Calculated properties

Compound  Symmetry  System  Theory  Result  experimental value
WMoO6  Cmcm, No. 63  Cmcm order with 100% unlike pairs  DFT-PBEsol  density ρ 5.620 g/cm³; average nearest-neighbor distance 1.810 Å; cell parameter a 7.511 Å; length of lattice vector b 7.916 Å; unit cell dimension c 7.470 Å  -
CoAl4  Ccce, No. 68  -  DFT-PBEsol  density ρ 3.428 g/cm³; average nearest-neighbor distance 2.384 Å; cell parameter a 5.446 Å; length of lattice vector b 10.88 Å; unit cell dimension c 5.456 Å; average nearest-neighbor distance at the 8-coordinate Co site 2.396 Å  -
Se  Pm-3m, No. 221  +3.6% biaxial strain in the (001) plane  DFT-PBEsol  density ρ 5.755 g/cm³; average nearest-neighbor distance 2.736 Å; d_min(Se–first shell) 2.736 Å; largest Se–ligand distance in the first coordination shell 2.886 Å; (001) out-of-plane strain -1.799 %  unstrained Se (grey, P3121): density = 4810 kg/m³, or 4.81 g/cm³
LaIr3Si2  P6/mmm  -  DFT-PBEsol  density ρ 12.91 g/cm³; average nearest-neighbor distance 2.573 Å; cell parameter a 5.592 Å; unit cell dimension c 3.665 Å; average nearest-neighbor distance at the 6-coordinate Si site 2.442 Å  -
delafossite PdCoO2  -  -  DFT-PBE  density ρ 7.770 g/cm³; average nearest-neighbor distance 1.937 Å; cell parameter a 2.861 Å  a = 2.83, c = 17.73 Å (3R delafossite, 300 K)
Mo3Co3Ge2Si  P-6, No. 174  -  DFT-PBEsol  density ρ 9.133 g/cm³; average nearest-neighbor distance 2.379 Å; cell parameter a 6.020 Å; unit cell dimension c 3.696 Å; average nearest-neighbor distance at the 15-coordinate Mo site 2.818 Å  -
LiF  Fm-3m, No. 225  +1.6% uniaxial strain along [001]  DFT-PBEsol  density ρ 2.674 g/cm³; average nearest-neighbor distance 1.991 Å; d_min(Li–first shell) 1.991 Å; largest Li–ligand distance in the first coordination shell 2.031 Å; strain averaged over the two transverse directions -0.402 %  unstrained LiF (Fm-3m): density = 2.635 g/cm³ (298 K)
TiMoCu  F-43m, No. 216  -  DFT-r2SCAN  density ρ 6.397 g/cm³; average nearest-neighbor distance 2.595 Å; cell parameter a 5.994 Å; average nearest-neighbor distance at the 4-coordinate Cu site 2.595 Å  -